Computed values

Within GGA-PBEsol, BaSrNBr (P2/m) is found to have a heat of formation of -1.37 eV atom⁻¹.

AlGa2NP2 (#119) was studied in PET-OMat-S (machine-learned potential), where its heat of formation equals -0.34 eV atom⁻¹.

Within PET-OMAD-S (machine-learned potential), La6AlInN2 (Fm-3m) is found to have a heat of formation of -0.81 eV atom⁻¹.

Within PET-OMAD-S (machine-learned potential), AlB2P2Sb (#119) is found to have a heat of formation of -0.04 eV atom⁻¹.

BiSeTeTl (#12) was studied in GGA-PBEsol, where its heat of formation equals -0.34 eV atom⁻¹.

AlAsNSb (#160) was studied in GGA-PBE, where its heat of formation equals 0.37 eV atom⁻¹.

Within GGA-PBEsol, Cl3Cs4I (#229) is found to have a heat of formation of -1.90 eV atom⁻¹.

C2Hf2NZr (#156) was studied in GGA-PBEsol, where its heat of formation equals -1.34 eV atom⁻¹.

BeCdSSe (P3m1) was studied in PET-OMat-S (machine-learned potential), where its heat of formation equals -0.59 eV atom⁻¹.

Within GGA-PBEsol, Al8BaSr (#65) is found to have a heat of formation of -0.23 eV atom⁻¹.

InAl2NAs2 (I-4m2) was studied in PET-OMat-S+D3(BJ) (machine-learned potential), where its heat of formation equals -0.35 eV atom⁻¹.

N2TaV (#44) was studied in r²SCAN, where its heat of formation equals -1.32 eV atom⁻¹.

Within LDA, AsGaIn2Sb2 (#119) is found to have a heat of formation of -0.14 eV atom⁻¹.

AlBNP (#156) was studied in PET-OMAD-S (machine-learned potential), where its heat of formation equals -0.80 eV atom⁻¹.

CuInPd2 (#156) was studied in PET-OMat-S (machine-learned potential), where its heat of formation equals -0.02 eV atom⁻¹.

MgSSe2Zn2 (#119) was studied in GGA-PBEsol, where its heat of formation equals -0.87 eV atom⁻¹.

antifluorite Mg2Sn (Fm-3m) was studied in GGA-PBE, where its heat of formation equals -0.19 eV atom⁻¹. Experimentally, it has a formation enthalpy of -80.6 kJ/mol.

Within r²SCAN, ZrTi2NbN4 (P4mm) is found to have a heat of formation of -1.70 eV atom⁻¹.

Within LDA, AlN2Nb (#156) (remark: doubtful: it includes the strain energy of another functional's geometry) is found to have a heat of formation of -1.17 eV atom⁻¹.

MoN2Ta (#194) was studied in RPBE, where its heat of formation equals -0.79 eV atom⁻¹.

Within SevenNet-l3i5 (machine-learned potential), La2STe2 (#164) is found to have a heat of formation of -1.67 eV atom⁻¹.

N3Ta2V (#187) was studied in RPBE, where its heat of formation equals -1.15 eV atom⁻¹.

Within GGA-PBE, CHfPTi (#123) is found to have a heat of formation of -0.73 eV atom⁻¹.

Hg2Pt (#123) was studied in r²SCAN, where its heat of formation equals -0.08 eV atom⁻¹. Experimentally, Hg2Pt (P4/mmm) has a formation enthalpy of -44.4 kJ/mol (quoted).

zircon-type lutetium orthophosphate (#141) was studied in GGA-PBE, where its heat of formation equals -2.92 eV atom⁻¹. As measured, LuPO4 (I41/amd) has a formation enthalpy of -1956 kJ/mol (powder, 298.15 K, oxide-melt solution calorimetry).

LuO3P (#167) was studied in r²SCAN, where its heat of formation equals -2.19 eV atom⁻¹.

Within AM05, alpha-germanium monotelluride is found to have a heat of formation of -0.09 eV atom⁻¹. In experiments on it, the formation enthalpy is -33.4 kJ/mol (298 K).

CMoSiW (#156) was studied in r²SCAN, where its heat of formation equals -0.04 eV atom⁻¹.

AuCSc (#186) was studied in revPBE, where its heat of formation equals 0.08 eV atom⁻¹.

Within SevenNet-l3i5 (machine-learned potential), AlAu2Cu (#119) is found to have a heat of formation of -0.23 eV atom⁻¹.

CNNbW (#156) was studied in r²SCAN, where its heat of formation equals -0.68 eV atom⁻¹.

Within GGA-PBEsol, In2PSb (#156) is found to have a heat of formation of -0.07 eV atom⁻¹.